PBE+U gives AgCuMn<sub>2</sub>O<sub>4</sub> (P6<sub>3</sub>/mmc) a maximum local spin moment of 4.150 μ_B. PBE predicts that TaCo6In (P63/mmc) has a maximum local spin moment of 1.170 μ_B. PBE gives MgNiO<sub>2</sub> (P-3m1) a maximum local spin moment of 1.353 μ_B. HSE06 predicts that NbTiV<sub>2</sub>O<sub>8</sub> (Imm2) has a maximum local spin moment of 1.306 μ_B. revPBE predicts that calcite-type manganese(II) carbonate has a maximum local spin moment of 4.394 μ_B. In experiments on it, the ordered moment is 5 μB (calcite, for Mn). r2SCAN+rVV10 gives NiMn (P4/mmm) a maximum local spin moment of 3.576 μ_B. PBEsol predicts that NaMnO<sub>2</sub> (P2/c) (-2.4% biaxial strain parallel to (010)) has a maximum local spin moment of 3.400 μ_B, an elastic strain energy of 9.408 meV/atom and an average in-plane stress (σ<sub>xx</sub> + σ<sub>yy</sub>)/2 (tensile > 0) of -5.819 GPa. When unstrained NaMnO2 (C2/m) is measured, the ordered moment is 2.92 μB (for Mn). PBE+U gives CsSi<sub>3</sub>VO<sub>9</sub> (P-6c2) a maximum local spin moment of 0.000 μ_B. LDA+U predicts that FeSbO<sub>4</sub> (F222) (biaxially strained by +2.4% in the (100) plane, cell otherwise fixed) has a maximum local spin moment of 4.033 μ_B. PBE predicts that NbTi<sub>3</sub>O<sub>8</sub> (C222) has a maximum local spin moment of 0.160 μ_B. PBE predicts that VAlO<sub>3</sub> (R3c) (alternating spin-up and spin-down (0001) planes) has a maximum local spin moment of 1.402 μ_B and an energy relative to the ferromagnetically initialized configuration of 103.4 meV per V atom. r²SCAN predicts that YBiMn<sub>2</sub>O<sub>6</sub> (R3) has a maximum local spin moment of 4.430 μ_B. PBE predicts that a sheet of CrI3 has a maximum local spin moment of 3.190 μ_B. PBE predicts that TaCo<sub>2</sub>As<sub>12</sub> (C2/c) has a maximum local spin moment of 0.000 μ_B. PBE predicts that Sc2Mn9Co3P7 (Pm) has a maximum local spin moment of 2.450 μ_B. r²SCAN predicts that Y2AuNiO6 (P21/c) has a maximum local spin moment of 1.440 μ_B.